At the r2SCAN level, rhombohedral Sr₄N₂HBr (space group R3̄m) shows a lattice constant a of 3.873 Å and a lattice constant c of 40.91 Å.
At the PBEsol level, rhombohedral Fe₃Ir (space group R3̄m) shows a lattice constant a of 8.150 Å and a lattice constant c of 2.566 Å.
At the r2SCAN level, Hg_Cd (next to 2 S and 2 Se) in orthorhombic Cd₅ZnS₄Se₂ (space group Pmm2) (1 in 20) shows a lattice constant a of 4.138 Å, a lattice constant b of 12.52 Å, a lattice constant c of 5.896 Å, a mean distance from the doped site to its 4 nearest neighbours of 2.617 Å and a change in volume per atom of 0.109 %.
According to r2SCAN+rVV10, Hf_Hg in cinnabar (mercuric sulfide) (1 in 12) has a lattice constant a of 4.020 Å, a lattice constant c of 9.870 Å, a mean distance from the doped site to its 2 nearest neighbours of 2.499 Å and a change in volume per atom of 2.057 %.
At the r2SCAN level, monoclinic InGa₆P₄Sb₃ (space group Cm) shows a lattice constant a of 13.66 Å, a lattice constant b of 4.092 Å, a lattice constant c of 12.26 Å, a density of 4.977 g/cm³, a mean distance to the nearest neighbour of 2.437 Å and a β of the conventional cell of 95.51 °.
At the r2SCAN level, Si_Ga in rhombohedral Ba₂Au₆ZnGa (space group R3̄m) (1 in 4) shows a lattice constant a of 6.859 Å, a lattice constant c of 17.84 Å, a mean distance from the doped site to its 6 nearest neighbours of 2.462 Å and a change in volume per atom of -0.644 %.
At the r2SCAN level, rhombohedral Be₆NiZn (space group R3̄m) shows a lattice constant a of 3.677 Å and a lattice constant c of 18.18 Å.
As measured, W3CoB3 (Cmcm) has a = 3.173, b = 8.422, c = 10.728 Å (diffraction, on the paper's own axes). At the r2SCAN level, W3CoB3 (space group Cmcm) shows a lattice constant a of 3.168 Å, a lattice constant b of 8.411 Å and a lattice constant c of 10.73 Å.
According to r2SCAN, monoclinic Ge₉C (space group Cm) has a lattice constant a of 6.672 Å, a lattice constant b of 19.36 Å and a lattice constant c of 3.860 Å.
At the PBEsol level, Cu_Co in tetragonal UCo₂Ge₂ (space group I4/mmm) (1 in 10) (remark: doubtful) shows a lattice constant a of 3.973 Å, a lattice constant c of 9.643 Å and a change in volume per atom of 0.623 %.
At the r2SCAN level, Cd_Pd (next to 6 Al and 7 Pd) in orthorhombic Pd₅Al₃ (space group Pbam) (10% Cd) shows a lattice constant a of 5.460 Å, a lattice constant b of 10.67 Å, a lattice constant c of 4.056 Å, a mean distance from the doped site to its 13 nearest neighbours of 2.860 Å and a change in volume per atom of 3.187 %.
At the r2SCAN level, As_Te (next to 3 Hf) in a sheet of Hf₂TiSe₂Te₄ (1 in 12) shows a lattice constant a of 3.814 Å, a lattice constant b of 20.00 Å, a height between the outermost atoms of 3.676 Å, a mean distance from the doped site to its 3 nearest neighbours of 2.616 Å and a change in area per atom of -1.338 %.